Task: estimate the DD-r²SCANH result for neutral Mo_{Al} in Sr₃Al₂MoO₉ [P-3m1] (supercell of 45 atoms).
Answer: calculated widest gap near the Fermi level 1.719 eV, calculated gap between filled and empty levels 1.294 eV, net spin moment of the cell 3 μB and largest spin moment on one atom 0.737 μB

Q: What does r²SCAN give for Cd₂Zn₂S₃Te [Pm]?
A: The calculated widest gap near the Fermi level is 1.161 eV and the calculated gap between filled and empty levels is 1.161 eV.

Q: What does HSE06 give for neutral Ti_{Ca} in Ca₂TiO₄ [Fddd] (supercell of 28 atoms)?
A: The calculated widest gap near the Fermi level is 3.664 eV, the calculated gap between filled and empty levels is 1.454 eV, the net spin moment of the cell is 2 μB and the largest spin moment on one atom is 1.440 μB.

Experiment gives SrS2 (C2/c) a band gap of 2.47 eV (nanostructure, diffuse reflectance).
Task: estimate the HISS result for P_{S} in SrS₂ [C2/c] (1 in every 16 substituted) (remark: doubtful).
Answer: calculated widest gap near the Fermi level 1.511 eV

Task: estimate the DD-r²SCANH result for N_{O} (site 2 of 2) in Gd₃YO₆ [R-3] (with 4.17% nitrogen) (remark: doubtful).
Answer: calculated widest gap near the Fermi level 3.453 eV

Q: What does HSE06 give for As_{Se} (site 3 of 7) in Mg₂Cd₄HgSe₇ [R3m] (1 in every 28 substituted) (remark: doubtful)?
A: The calculated widest gap near the Fermi level is 0.883 eV, the net spin moment of the cell is 0.000 μB and the largest spin moment on one atom is 0.000 μB.

Task: estimate the r²SCAN result for Ge_{Al} in ScIn₂AlO₆ [R3] (1 in every 4 substituted).
Answer: calculated widest gap near the Fermi level 3.079 eV and calculated gap between filled and empty levels 0.000 eV

Task: estimate the r²SCAN+D4 result for O substituting for N in Sr4N2HBr [R-3m] (1 in 8) (remark: doubtful: the moment doesn't fit the electron count, so bands are partly filled on this k-mesh).
Answer: calculated widest gap near the Fermi level 1.910 eV and calculated gap between filled and empty levels 0.000 eV

Task: estimate the HSE06 result for neutral Pᵢ in alpha-SrGeP₂O₈ (supercell of 48 atoms).
Answer: calculated widest gap near the Fermi level 2.366 eV, calculated gap between filled and empty levels 2.366 eV, net spin moment of the cell 1 μB and largest spin moment on one atom 0.167 μB

Q: What does HISS give for neutral Vac_{Se} (site 5 of 6) in InGa₇Te₂Se₆ [P1] (supercell of 32 atoms)?
A: The calculated widest gap near the Fermi level is 1.278 eV and the calculated gap between filled and empty levels is 1.278 eV.

When undoped AgAlO2 (Pna21) is measured, the band gap is 2.95 eV (powder).
Task: estimate the r²SCAN result for W substituting for Al in AgAlO2 [P63/mmc] (1 in 8) (remark: doubtful: the moment doesn't fit the electron count, so bands are partly filled on this k-mesh).
Answer: calculated widest gap near the Fermi level 1.506 eV and calculated gap between filled and empty levels 0.000 eV

Task: estimate the r²SCAN result for neutral Vac_{O} (site 1 of 6) in CuZn₂WO₆ [P1] (supercell of 30 atoms).
Answer: calculated widest gap near the Fermi level 0.548 eV and calculated gap between filled and empty levels 0.000 eV

Q: What does evGW0@r²SCAN give for Ba₂GeP₂ [P2₁/c]?
A: The calculated widest gap near the Fermi level is 1.111 eV and the calculated gap between filled and empty levels is 1.111 eV.

Q: What does B3LYP give for neutral Vac_{Cl} (site 4 of 6) in MoNCl₃ [P-1] (supercell of 40 atoms)?
A: The calculated widest gap near the Fermi level is 1.616 eV, the calculated gap between filled and empty levels is 1.323 eV and the net spin moment of the cell is 1 μB.

Q: What does r²SCAN give for Ag_{Si} in wurtzite-stannite MgCu₂SiSe₄ (1 in every 4 substituted)?
A: The calculated widest gap near the Fermi level is 1.290 eV and the calculated gap between filled and empty levels is 0.000 eV.

Q: What does B3LYP give for SnGeO₃ [P2₁/c]?
A: The calculated widest gap near the Fermi level is 3.296 eV and the calculated gap between filled and empty levels is 3.296 eV.